Crystal  Space group  System  Functional  V/N [Å³/atom]  lab value
Al1 Bi2 In1  Pmmn, #59  -  MACE-MPA-0 (machine-learned potential)  28.6  -
Cu1 Ga3 Sb2 Te2  P$\bar{4}$m2, #115  -  PET-OMAD-S (machine-learned potential)  27.7  -
Ba1 Ca5 Hf1 O8  Immm, #71  -  GGA-PBEsol  15.2  -
Al2 In1 N3  I$\bar{4}$m2, #119  uniaxially strained by +1.5% along [110]  r²SCAN  12.0  -
Si2CGe  Fmm2  -1.6% uniaxial strain along [001]  GGA-PBEsol  16.1  -
B3 Nb2  Imm2, #44  -  r²SCAN  10.7  -
LuCuGe  P63/mmc  -  r²SCAN  17.9  -
Se2 Si1  C222$_1$, #20  -  PET-OMat-S (machine-learned potential)  29.9  Se2 Si1 (Ibam): volume 28.25 Å³/atom (diffraction)
orthorhombic tridymite (SiO2)  C2221  -0.5% biaxial strain in the (001) plane  non-SCC DFTB (tight binding)  13.8  unstrained SiO2 (C2221): volume 15.08 Å³/atom (diffraction)
Hf3Zr  P-6m2  -  r²SCAN  22.6  -
Co6 Hf1 Sc4 Zr1  I4/mmm, #139  -  MACE-MPA-0 (machine-learned potential)  15.5  -
As2 Ba3 Sb2 Sr1 Zn2  Pm, #6  -  r²SCAN  34.3  -